DFT results

* triclinic Al₂BeTe₃Se in P1, -3% [100] uniaxial strain: PBEsol average volume per atom 26.3 Å3/atom
* trigonal Sn₄Si₃C in P3m1, +2.25% equibiaxial strain in (0001): GAM average volume per atom 26.3 Å3/atom
* orthorhombic Au₂Ca in Imma: r2SCAN average volume per atom 22.4 Å3/atom [lab value: volume 21.88 Å³/atom (diffraction)]
* rhombohedral BaSb₂Al₂O₇ in R32, +2.4% [112̄0] uniaxial strain: r2SCAN average volume per atom 17.4 Å3/atom
* tetragonal B₂PAs in P4̄m2: PET-MAD-S 1.6 (machine-learned potential) average volume per atom 12.6 Å3/atom
* Pb3SeTe2 in Immm: vdW-DF3-opt2 average volume per atom 32.6 Å3/atom
* monoclinic Al₂Mo₃Ti₂Ta in C2: HSE06 average volume per atom 15.7 Å3/atom
* tetragonal PbTa₃ in P4/mmm: GAM average volume per atom 19.5 Å3/atom